Calculated properties

compound & symmetry & system & theory & refractive index at 589 nm including excitonic effects & experiment \\
\hline
Ca$_2$ZnO$_3$ & Cc & - & G0W0+BSE & 1.862 & - \\
cotunnite hafnium oxide & Pnma & +2.4% equibiaxial strain in (001) & G0W0+BSE & 2.364 & unstrained HfO2 (phase not stated): refractive index 1.95 (infrared) \\
SrZrO$_3$ (strontium zirconate) & Pnma & - & HSE06+BSE & 2.163 & - \\
ordered Sr$_{0.5}$Ca$_{0.5}$AlSiO$_4$F & C2 & -1.5% equibiaxial strain in (010) & G0W0+BSE & 1.704 & - \\
Ba2CaSe3 & P-3m1 & - & HSE06+BSE & 2.611 & - \\
Ca$_3$ZnO$_4$ & Cmmm & - & HSE06+BSE & 2.055 & - \\
wurtzite AlN & P63mc & - & HSE06+BSE & 2.266 & refractive index 2.15 (at 413.3 nm) \\
MgAl$_2$GeN$_4$ & I-42m & +3% equibiaxial strain in (100) & HSE06+BSE & 2.311 & - \\
KRb2TeF & P4/mmm, no. 123 & - & HSE06+BSE & 2.283 & - \\
MgGaAlSeSTe2 & P1 & +1.5% biaxial strain in the (010) plane & G0W0+BSE & 2.714 & - \\
thortveitite-type indium disilicate & - & - & HSE06+BSE & 1.915 & - \\
double perovskite Ba$_2$LuSbO$_6$ & - & - & HSE06+BSE & 2.040 & - \\
RbMgAgTe$_2$ & I-4m2 & - & G0W0+BSE & 2.664 & - \\
Li$_4$OBr$_2$ & I4/mmm & under uniaxial strain of +1.5% in the [110] direction & HSE06+BSE & 2.020 & - \\
Ca2SnO4 & Pbam & +3% biaxial strain in the (001) plane & HSE06+BSE & 2.030 & - \\
AlGa$_5$N$_6$ & R3 & - & HSE06+BSE & 2.338 & - \\
Sr$_2$CdO$_3$ & I4/mmm & P = 16 GPa & HSE06+BSE & 2.167 & - \\
Sc3AlO6 & P-3m1 & - & G0W0+BSE & 1.945 & - \\
Ra$_3$Sr$_3$S$_2$O$_4$ & P-1 & - & HSE06+BSE & 2.193 & - \\
CaFAt & P4/nmm & - & HSE06+BSE & 2.290 & - \\
Mg$_2$ZnO$_3$ & I4/mmm & under uniaxial strain of +1.2% in the [110] direction & G0W0+BSE & 1.866 & - \\
LuOI & P4/nmm & - & HSE06+BSE & 2.436 & - \\
ordered Ba$_{0.25}$Sr$_{0.5}$Ca$_{0.25}$O & Cmmm & -2.4% equibiaxial strain in (001) & HSE06+BSE & 2.101 & - \\
ScAl$_2$N$_3$ & Imm2 & - & HSE06+BSE & 2.361 & - \\
CsInBr2 & R-3m & - & HSE06+BSE & 2.211 & - \\
MgGa$_2$HfO$_6$ & R3 & under uniaxial strain of -2.4% in the [11-20] direction & HSE06+BSE & 2.062 & - \\
InAlO$_3$ & R32 & - & HSE06+BSE & 1.993 & - \\
ordered Cs$_{0.5}$Rb$_{0.5}$AlS$_2$ & C2 & under uniaxial strain of -3% in the [010] direction & HSE06+BSE & 2.065 & - \\
Ruddlesden-Popper barium orthostannate & - & - & HSE06+BSE & 2.138 & - \\
ordered Rb$_{0.5}$Li$_{0.5}$Br & Immm & - & HSE06+BSE & 1.819 & - \\
Rb$_2$CaCl$_2$I$_2$ & I4/mmm & - & HSE06+BSE & 1.914 & - \\
GaAl2N3 & I4/mmm & -2.4% biaxial strain in the (001) plane, other dimensions held & HSE06+BSE & 2.316 & GaAl2N3 (alloy, P63mc): refractive index 2.174 (film, in the basal plane, prism coupling at 632.8 nm) \\